Computed values

AM05 run on SrPb5S6 (C2/m), at 1.5 GPa finished: theoretical lowest direct bandgap = 1.015 eV
hybrid DFT (HSE06) run on Hg2ZnSe3 (P3m1) finished: theoretical lowest direct bandgap = 0.372 eV
hybrid DFT (HSE06) run on TlScCdF6 (P312) finished: theoretical lowest direct bandgap = 5.965 eV
DFT (PBEsol) run on Cs2AuI (R3m) finished: theoretical lowest direct bandgap = 2.844 eV
hybrid DFT (HSE06) run on SnS2 (Fd-3m), -2.4% uniaxial strain along [001] finished: theoretical lowest direct bandgap = 2.093 eV, strain energy = 2.195 meV/atom, axial stress under uniaxial loading (tensile positive) = -1.214 GPa [experimental value: unstrained SnS2 (CdI2 type, P-3m1): smallest direct gap 2.88 eV (single crystal, forbidden direct transitions, optical absorption)]
evGW@r2SCAN run on Cd2Si2AsP3 (C2), in the unit cell of Cd2Ge2AsP3 finished: theoretical lowest direct bandgap = 2.089 eV
hybrid DFT (HSE06) run on BaYAgTe3 (Cmcm) finished: theoretical lowest direct bandgap = 1.706 eV
DFT (PBEsol) run on Na6OTe2 (Fm-3m) finished: theoretical lowest direct bandgap = 0.880 eV
r2SCAN+D3(BJ)-ATM run on MgAcGeBr (R-3m), at 0.5 GPa finished: theoretical lowest direct bandgap = 1.314 eV
GFN1-xTB (tight binding) run on B3N2P (C222), at 1.5 GPa finished: theoretical lowest direct bandgap = 3.553 eV
SCAN0 run on Ba2SeH2 (I4/mmm) finished: theoretical lowest direct bandgap = 3.912 eV
OFR2 run on zinc orthovanadate (Zn3V2O8) (P-1) finished: theoretical lowest direct bandgap = 2.658 eV [experimental value: Zn3V2O8 (Cmce): band gap 2.96 eV (powder, UV-vis absorption edge with integrating sphere)]
HISS+SOC run on chalcopyrite copper gallium sulfide, uniaxial [110] strain of -1% finished: theoretical lowest direct bandgap = 2.895 eV, strain energy = 0.624 meV/atom, axial stress under uniaxial loading (tensile positive) = -1.077 GPa [experimental value: unstrained CuGaS2 (chalcopyrite, I-42d): band gap 2.4 eV]
hybrid DFT (HSE06) run on In2Al3As4Sb (Cm) finished: theoretical lowest direct bandgap = 1.447 eV
RS-DDH run on KLuSe2 (P-3m1), under biaxial strain of -1% in the (10-10) plane finished: theoretical lowest direct bandgap = 3.873 eV
hybrid DFT (HSE06) run on CaC2-type barium peroxide, under biaxial strain of -1.5% in the (110) plane finished: theoretical lowest direct bandgap = 3.751 eV, strain energy = 3.979 meV/atom, average in-plane normal stress (+ tensile, − compressive) = -2.436 GPa
hybrid DFT (HSE06) run on SrMgS2 (P4/mmm) finished: theoretical lowest direct bandgap = 2.572 eV, reciprocal of the direction-averaged inverse hole effective mass = 0.458 m₀
hybrid DFT (HSE06) run on Ba2BiSbO6 (R-3) finished: theoretical lowest direct bandgap = 3.853 eV
DD-r2SCANH run on ScAl3N4 (P3m1), under biaxial strain of -3% in the (0001) plane finished: theoretical lowest direct bandgap = 4.652 eV
DFT (r2SCAN) run on Sr2Se3 (I41md), at 2 GPa finished: theoretical lowest direct bandgap = 0.611 eV
mBEEF run on Cs3CdH5 (I4/mcm) finished: theoretical lowest direct bandgap = 3.525 eV
HSE03 run on SbTeCl (C2/m) finished: theoretical lowest direct bandgap = 1.466 eV
AM05 run on Ga2Te3 (Imm2) (remark: doubtful: the gap is so narrow that the bands may be crossed or inverted) finished: theoretical lowest direct bandgap = 0.244 eV
M05 run on InAlPAs (Pmm2), +0.75% uniaxial strain along [001] finished: theoretical lowest direct bandgap = 2.432 eV
rVV10 run on In4SeS3 (Cm), under biaxial strain of -1% in the (100) plane finished: theoretical lowest direct bandgap = 0.404 eV
DFT (r2SCAN) run on TaPO5 (P4/nmm), at 10 GPa finished: theoretical lowest direct bandgap = 4.894 eV
RS-DDH run on Bi3SbO4F4 (Cm) finished: theoretical lowest direct bandgap = 4.727 eV
DFT (PBEsol) run on Cs2TiSe3 (Cmcm), under biaxial strain of +1% in the (010) plane finished: theoretical lowest direct bandgap = 0.840 eV
DFT (r2SCAN) run on BeCd2S2Se (Imm2) finished: theoretical lowest direct bandgap = 1.738 eV
DFT-LDA run on HgSiSbH (P3m1) (remark: doubtful: it relaxed to a cell whose proportions differ from the given one's by over 8%) finished: theoretical lowest direct bandgap = 1.231 eV
HSEsol run on Ba3SrTaNbO9 (P3m1) finished: theoretical lowest direct bandgap = 4.713 eV
hybrid DFT (HSE06) run on CaOCl (C2/m) finished: theoretical lowest direct bandgap = 5.689 eV